According to GGA-PBEsol, Ba2RuPbO6 (space group P4/mmm) has an a of 4.174 angstrom, a unit cell dimension c of 8.410 angstrom, a ρ of 7.696 g/cc and an average nearest-neighbor distance ⟨d_NN⟩ of 2.195 angstrom.
According to PBE+D3(BJ), Nb1 Pt1 S4 (space group C2/m, No. 12) (at 1 gigapascals) has an a of 12.23 angstrom, a b-axis length of 3.468 angstrom, a unit cell dimension c of 5.933 angstrom, a ρ of 6.268 g/cc, an average nearest-neighbor distance ⟨d_NN⟩ of 2.422 angstrom and a minimum first-shell coordination distance d_min of Nb of 2.448 angstrom.
At the GGA-PBE level, CoNi2WO6 (space group R3) (at 6 GPa) shows an a of 4.999 angstrom, a unit cell dimension c of 14.00 angstrom, a ρ of 7.501 g/cc, an average nearest-neighbor distance ⟨d_NN⟩ of 1.944 angstrom, a minimum first-shell coordination distance d_min of W of 1.895 angstrom and a longest W–neighbour distance in the first coordination sphere of 2.005 angstrom.
At the GGA-PBE level, La2 Mn1 Sn4 (space group Cmmm, No. 65) shows an a of 4.850 angstrom, a b-axis length of 33.09 angstrom and a unit cell dimension c of 4.688 angstrom.
According to rVV10, Ca1 Cd1 F1 P1 (space group P4/nmm, No. 129) has an a of 4.141 angstrom, a unit cell dimension c of 8.774 angstrom, a ρ of 4.470 g/cc and an average nearest-neighbor distance ⟨d_NN⟩ of 2.555 angstrom.
According to GGA-PBE, naquite (iron monosilicide) ((111)-plane biaxial strain: +1%) has an a of 4.466 angstrom, a ρ of 6.258 g/cc, an average nearest-neighbor distance ⟨d_NN⟩ of 2.280 angstrom, a minimum first-shell coordination distance d_min of Si of 2.264 angstrom, a longest Si–neighbour distance in the first coordination sphere of 2.788 angstrom and a (111) out-of-plane strain of -0.516 %. Experimentally, unstrained FeSi (B20, P213) has a = 4.489 Å (298 K). Experimentally, unstrained FeSi (P213) has a density of 6.1 g/cm³.
According to GGA-PBE, Ta3NbS10 (space group P4mm) (at 4 GPa) has an a of 6.503 angstrom, a unit cell dimension c of 10.49 angstrom, a ρ of 3.580 g/cc, an average nearest-neighbor distance ⟨d_NN⟩ of 2.286 angstrom, a minimum first-shell coordination distance d_min of S of 2.221 angstrom and a longest S–neighbour distance in the first coordination sphere of 2.337 angstrom.
At the GGA-PBEsol level, Ge1 Ir3 Pt1 Si3 (space group Pm, No. 6) (uniaxial [010] strain of +0.8%) shows an a of 5.483 angstrom, a b-axis length of 3.481 angstrom, a unit cell dimension c of 6.149 angstrom, a ρ of 13.14 g/cc, an average nearest-neighbor distance ⟨d_NN⟩ of 2.417 angstrom and a minimum first-shell coordination distance d_min of Si of 2.392 angstrom.
At the PBE+U level, Cr1 F5 In1 (space group Cmcm, No. 63) shows an a of 4.061 angstrom, a b-axis length of 10.64 angstrom and a unit cell dimension c of 10.25 angstrom.
At the GGA-PBE level, HfTiO4 (space group P21) (+1% uniaxial strain along [100]) shows an a of 5.056 angstrom, a b-axis length of 5.046 angstrom, a unit cell dimension c of 5.187 angstrom, a ρ of 7.400 g/cc, an average nearest-neighbor distance ⟨d_NN⟩ of 1.993 angstrom and a minimum first-shell coordination distance d_min of Ti of 1.872 angstrom. When unstrained HfTiO4 (Pbcn) is measured, the density is 7.21 g/cm³.
At the r²SCAN level, 14H-carborundum (space group P3m1, No. 156) (uniaxial [1-100] strain of -0.8%) shows an a of 3.061 angstrom, a unit cell dimension c of 35.25 angstrom, a ρ of 3.243 g/cc, an average nearest-neighbor distance ⟨d_NN⟩ of 1.876 angstrom, a minimum first-shell coordination distance d_min of C of 1.876 angstrom and a longest C–neighbour distance in the first coordination sphere of 1.892 angstrom. In the lab, unstrained SiC (P3m1) shows a = 3.08, c = 35.277 Å (diffraction). In the lab, unstrained SiC (phase not stated) shows a density of 3.22 g/cm³ (298 K).
At the r²SCAN level, Ge1 Pt6 Si2 (space group P-6, No. 174) (uniaxial [0001] strain of -2%) shows an a of 6.585 angstrom, a unit cell dimension c of 3.545 angstrom, a ρ of 16.21 g/cc, an average nearest-neighbor distance ⟨d_NN⟩ of 2.468 angstrom, a minimum first-shell coordination distance d_min of Ge of 2.423 angstrom and a longest Ge–neighbour distance in the first coordination sphere of 2.423 angstrom.